Computed values

[B3LYP] portlandite (calcium dihydroxide): energy of formation = -2.0 eV/atom; vs observed: formation enthalpy = -235.8 kcal/mol (portlandite, 298 K)
[PBE] Co-Mn-Sn compound Co2MnSn [No. 225]: energy of formation = -0.1 eV/atom; vs observed: formation enthalpy = -0.1617 eV/atom (powder, 298 K, high-temperature direct synthesis calorimetry)
[optB88-vdW] Bi2O2Se (bismuth oxyselenide) [No. 139]: energy of formation = -1.1 eV/atom; vs observed: formation enthalpy = -438 kJ/mol (give or take 0.035, at 298 K, from decomposition pressures)
[r2SCAN+rVV10, corrected for spin-orbit coupling] double perovskite tricalcium tungstate: energy of formation = -3.1 eV/atom; vs observed: formation enthalpy = -2930 kJ/mol (298 K, thermochemical tables)
[HSE06+D3] CeNiC2 [Amm2]: energy of formation = -0.4 eV/atom
[r2SCAN, corrected for spin-orbit coupling] FeTe2O5Br [P21/c]: energy of formation = -1.1 eV/atom
[PBE+D3] LaCuOTe (lanthanum copper oxytelluride) [No. 129]: energy of formation = -1.9 eV/atom
[r²SCAN] A15 IrTi3 [No. 223]: energy of formation = -0.6 eV/atom
[MS2] pyrite-type nickel diselenide: energy of formation = -0.3 eV/atom; vs observed: formation enthalpy = -108.9 kJ/mol, or -0.3762 eV/atom (298 K, quoted from Gmelin's Handbook of Inorganic Chemistry)
[BLYP] Hf3Si2 (hafnium silicide) [No. 127]: energy of formation = -0.6 eV/atom
[PBE+D3] chalcopyrite silver indium disulfide: energy of formation = -0.4 eV/atom
[HSEsol] Pb3(B3O7)(NO3) [Pnma]: energy of formation = -1.7 eV/atom
[PBE+D3] Ba3V2O8 (barium orthovanadate) [No. 166]: energy of formation = -2.9 eV/atom
[r2SCAN0] TaCl5 (tantalum(V) chloride) [No. 12]: energy of formation = -1.6 eV/atom; vs observed: formation enthalpy = -859 kJ/mol (monoclinic, 298 K)
[RPBE] double perovskite barium nickel tungstate: energy of formation = -2.1 eV/atom
[r2SCAN+D4] ilmenite NiTiO3 [R-3]: energy of formation = -2.5 eV/atom; vs observed: formation enthalpy = -1202.4 kJ/mol (298 K)
[r2SCANh] alpha-manganese(II) molybdate: energy of formation = -2.2 eV/atom; vs observed: formation enthalpy = -1190 kJ/mol (298 K, thermochemical tables)
[revPBE+D3] zinc blende beryllium selenide: energy of formation = -0.7 eV/atom
[rVV10] LiLuF4 [I41/a]: energy of formation = -3.9 eV/atom
[PET-OMat (a learned potential that was trained on PBE), at its own relaxed structure and not DFT's] δ-yttrium(II) hydride: energy of formation = -0.7 eV/atom; vs observed: formation enthalpy = -54 kcal/mol (298.15 K)
[optB88-vdW] CdCs2Ge3S8 [No. 19]: energy of formation = -0.8 eV/atom
[PBEsol] rock-salt EuS [Fm-3m]: energy of formation = -2.3 eV/atom; vs observed: formation enthalpy = -106.7 kcal/mol (298 K)
[rVV10] Mo2BC (molybdenum boron carbide) [No. 63]: energy of formation = -0.2 eV/atom
[HSE06] BaMn2As2 (barium manganese arsenide) [No. 139]: energy of formation = -1.0 eV/atom